{"compound": "C4H5BrClN3", "space_group": "No. 2", "system": "ε_biax = +3% in the (001) plane", "method": "rVV10", "V/N [Å³ per atom]": 12.2, "measured": "unstrained C4H5BrClN3 (P-1): volume = 11.97 Å³/atom (158 K, diffraction)"}
{"compound": "TaSiC2", "space_group": "P-4m2", "method": "PET-MAD-S 1.6 (machine-learned potential)", "V/N [Å³ per atom]": 12.2}
{"compound": "Bi3SbS2Te4", "space_group": "No. 160", "system": "ε_biax = -1.2% in the (0001) plane", "method": "rev-vdW-DF2", "V/N [Å³ per atom]": 30.7}
{"compound": "Fe6In2SnSb", "space_group": "P-6m2", "system": "spins alternating (11-20) planes", "method": "GGA-PBEsol", "V/N [Å³ per atom]": 16.0}